## CdZn2S2Se (I-4m2)
PET-OMAD-S+D3(BJ) (machine-learned potential) results
volume: 21.4 Å³/atom

## Ga7Sb5As2 (R3m, #160)
r2SCAN meta-GGA results
volume: 27.1 Å³/atom

## Li3YSc2S3Te3 (P31m, #157)
PET-OMAD-S (machine-learned potential) results
volume: 24.1 Å³/atom

## V4C2As3P (Pm, #6)
BEEF-vdW results
volume: 15.1 Å³/atom

## InGaNSb (Pmn21, #31)
r2SCAN meta-GGA results
volume: 21.2 Å³/atom

## Sn5Si3 (Pm)
GGA-PBEsol results
volume: 28.7 Å³/atom

## Pd-Zn-In compound PdZnIn4 (P4/mmm, #123)
N12 results
volume: 22.3 Å³/atom

## hexagonal WSi2 (P6222, #180), biaxially strained by -1% in the (10-10) plane
r2SCAN meta-GGA results
volume: 13.1 Å³/atom
experiment: unstrained WSi2 (I4/mmm): volume 13.48 Å³/atom (diffraction)